α-GeTe in R3m | BLYP | bulk modulus: 13 GPa [measured: bulk modulus 35 GPa (synchrotron powder XRD in a diamond anvil cell)]